DFT results

MnMg6As2 (P3) by mBEEF (remark: doubtful: it includes the strain energy of another functional's geometry) → E_f -0.17 eV atom⁻¹
WNbCN (P3m1), at a pressure of 3 GPa by r²SCAN → density of electronic states g(E) within roughly 0.2 eV on either side of the Fermi level 0.431 states/eV per atom
β-TeO2 (Pbca), at 6 GPa by rev-vdW-DF2 → CBM effective mass 0.47 m_e
A15 IrV3 (Pm-3n), (110) biaxial strain, ε = +2.4% by PBEsol → volume per atom 13.7 Å³ per atom; vs measured: unstrained IrV3 (Pm-3n): volume 13.70 Å³/atom (diffraction)